First-principles data

At the PET-MAD-S 1.6 (machine-learned potential) level, Mg$_{2}$PdAl intermetallic [F$\bar{4}$3m] (remark: without LO-TO splitting) shows a highest optical phonon frequency at Γ of 325 cm⁻¹. According to DFT-LDA, Mo [Im$\bar{3}$m] has an electronic DOS in a window of about ±0.2 eV centered on the Fermi energy of 0.621 states/eV per atom and a mean magnitude of the group velocity on the Fermi surface of 8.178 10⁵ m/s. At the DFT (PBE) level, tungsten molybdenum nitride (WMo$_{3}$N$_{4}$) [P$\bar{3}$m1] shows an electronic DOS in a window of about ±0.2 eV centered on the Fermi energy of 0.352 states/eV per atom. At the MACE-MPA-0 (machine-learned potential) level, iron nickel boride (FeNiB$_{2}$) [Amm2] (-2% uniaxial strain along [010]) shows an average volume per atom of 7.8 A^3/atom. At the DFT (PBEsol) level, RbH$_{8}$InN$_{4}$ [P4/n] (+1.5% biaxial strain in the (001) plane, other dimensions held) shows an effective mass of electrons of 0.42 mₑ. At the DFT (PBEsol) level, SnGe$_{2}$SiO$_{8}$ [P2/m] (-1% biaxial strain in the (001) plane) shows a unit-cell edge length a of 4.379 Å, a lattice constant b of 2.895 Å, a unit-cell parameter c of 9.089 Å, a mass per unit volume of 6.054 g/cm3, a nearest-neighbor distance averaged over all atoms of 1.863 Å and a shortest Si nearest-neighbour distance of 1.786 Å. When Sb (Pm-3m) is measured, the volume is 31.55 Å³/atom (diffraction). According to DFT (PBEsol), Sb [Pm-3m] (started as Pm-3m) has an average volume per atom of 28.9 A^3/atom. At the DFT-LDA level, CrFeCN [P3m1] (-1.6% biaxial strain in the (0001) plane) shows an electronic DOS in a window of about ±0.2 eV centered on the Fermi energy of 0.629 states/eV per atom, a mean magnitude of the group velocity on the Fermi surface of 2.343 10⁵ m/s, a spin polarization around the Fermi energy of -27.75 % and a maximum spin magnetic moment on a single atom of 1.251 Bohr magnetons. At the PET-OMat-S (machine-learned potential) level, silver copper antimonide (AgCu$_{5}$Sb$_{2}$) [Amm2] (-1% biaxial strain in the (001) plane) shows a strain-induced change in total energy of 0.717 meV/atom and a mean biaxial stress (tension positive) of -0.796 GPa. As measured, unstrained Cu2O (Pn-3m) has a highest zone-centre phonon of 79 meV (Γ4- (Γ15-) mode). At the rigid-ion Morse (force field) level, Cu2O [Pn-3m] (+2.4% biaxial strain in the (110) plane, other dimensions held) (remark: without LO-TO splitting) shows a highest optical phonon frequency at Γ of 613 cm⁻¹. Measurements on unstrained GeO2 (rutile, P42/mnm) find a band gap of 4.68 eV (10 K, optical absorption). At the DFT (PBE) level, rutile GeO$_{2}$ (+1% biaxial strain in the (001) plane, other dimensions held) shows a calculated electronic band gap of 1.43 eV. According to DFT (PBE), magnesium cadmium sulfide (MgCdS$_{2}$) [P3m1] (+4.5% uniaxial strain along [11-20]) has an average volume per atom of 24.7 A^3/atom. According to r²SCAN+D3(BJ), magnesium calcium mercury oxide (Mg$_{2}$CaHgO$_{4}$) [R3m] (at 20 GPa) has an effective mass of electrons of 0.52 mₑ. At the DFT (PBE) level, La$_{2}$GaBO$_{6}$ [Fm$\bar{3}$m] (remark: doubtful: it includes the strain energy of another functional's geometry) shows a formation energy per atom of -2.43 eV atom⁻¹. According to vdW-DF-cx, barium iron tantalum oxide (Ba$_{2}$FeTaO$_{6}$) [P4/mmm] (-3% biaxial strain in the (001) plane) (remark: not the ground state) has an electronic DOS in a window of about ±0.2 eV centered on the Fermi energy of 0.216 states/eV per atom, a spin polarization around the Fermi energy of -51.55 % and a maximum spin magnetic moment on a single atom of 3.227 Bohr magnetons. At the DFT (PBE) level, orthorhombic Co$_{2}$Si (spins ferromagnetic) shows an electronic DOS in a window of about ±0.4 eV centered on the Fermi energy of 0.978 states/eV per atom, a spin polarization around the Fermi energy of -8.29 % and a maximum spin magnetic moment on a single atom of 0.412 Bohr magnetons. According to rev-vdW-DF2, a free-standing 2D crystal of tungsten molybdenum oxide (WMo$_{3}$O$_{12}$) (+2% uniaxial strain in its plane, at right angles to a shortest lattice vector, other dimensions held) has a calculated electronic band gap of 0.00 eV. According to r2SCAN meta-GGA, WMo intermetallic [Cmme] (-0.8% biaxial strain in the (001) plane) has a calculated electronic band gap of 0.00 eV. According to DFT (PBEsol), MgZn$_{4}$S$_{4}$Se [R3m] (+0.75% biaxial strain in the (10-10) plane) has a unit-cell parameter c of 47.89 Å, a mass per unit volume of 3.962 g/cm3, a nearest-neighbor distance averaged over all atoms of 2.350 Å, a shortest Se nearest-neighbour distance of 2.410 Å, a longest Se bond length in the first coordination shell of 2.447 Å and a perpendicular strain ε$_{⊥}$ along the (10$\bar{1}$0) normal of -0.640 %. At the PET-OMat-S (machine-learned potential) level, magnesium zinc oxide (MgZn$_{3}$O$_{4}$) [R3m] (+3% uniaxial strain along [1-100]) shows an average volume per atom of 12.5 A^3/atom. At the DFT (PBE) level, cadmium mercury zinc telluride (CdHgZnTe$_{3}$) [P3m1] shows a bulk modulus of 37 GPa. According to PET-MAD-S 1.6 (machine-learned potential), lithium zinc fluoride (LiZnF$_{3}$) [Cmcm] has an average volume per atom of 10.1 A^3/atom. At the DFT (PBE) level, ZrSiS [P4/nmm] (+2.4% biaxial strain in the (001) plane, other dimensions held) shows a strain-induced change in total energy of 18.72 meV/atom and a mean biaxial stress (tension positive) of 6.975 GPa. As measured, GaP0.5As0.5 (alloy, F-43m) has a smallest direct gap of 2.04 eV (polycrystal, 1e+17 carriers per cm³, 300 K, electroreflectance). At the WC+SOC level, Ga$_{2}$PAs [P3m1] shows a calculated minimum direct band gap of 0.555 eV. Experiment gives TaVO5 (Pnma) a volume of 16.19 Å³/atom (diffraction). According to DFT (PBEsol), tantalum vanadium oxide (TaVO$_{5}$) [I4mm] has an average volume per atom of 17.0 A^3/atom. According to r2SCAN meta-GGA, Al$_{6}$N$_{5}$As [Cm] has an average volume per atom of 12.0 A^3/atom. According to rev-vdW-DF2, CdGeN$_{2}$ [P$\bar{6}$m2] has a mass per unit volume of 5.435 g/cm3, a nearest-neighbor distance averaged over all atoms of 2.014 Å, a unit-cell edge length a of 3.488 Å, a unit-cell parameter c of 6.177 Å and a ⟨d⟩ from the Cd site to its 3 NNs of 2.014 Å. At the DFT (PBE) level, a free-standing 2D crystal of WRe$_{2}$S$_{3}$Se$_{3}$ (+1% biaxial strain in its plane) shows a strain-induced change in total energy of 2.425 meV/atom and an average in-plane stress σ$_{2D}$ (+ tensile, − compressive) of 1.258 N/m. At the DFT (PBEsol) level, calcium zinc arsenide (Ca$_{3}$Zn$_{4}$As$_{4}$) [Immm] shows an average volume per atom of 19.9 A^3/atom. According to DFT (PBE), BaSrHf2O6 [P4/mmm] ((100) biaxial strain, ε = +2%) has an average volume per atom of 15.0 A^3/atom. According to DFT (PBEsol), copper iron vanadium oxide (CuFeV$_{2}$O$_{7}$) [C2] (+1.6% biaxial strain in the (010) plane) has a maximum spin magnetic moment on a single atom of 3.789 Bohr magnetons, a strain-induced change in total energy of 2.097 meV/atom and a mean biaxial stress (tension positive) of 2.098 GPa. According to DFT (PBEsol), barium strontium tin oxide (BaSr$_{2}$Sn$_{3}$O$_{9}$) [P4/mmm] (+0.8% uniaxial strain along [110]) has an average volume per atom of 13.7 A^3/atom.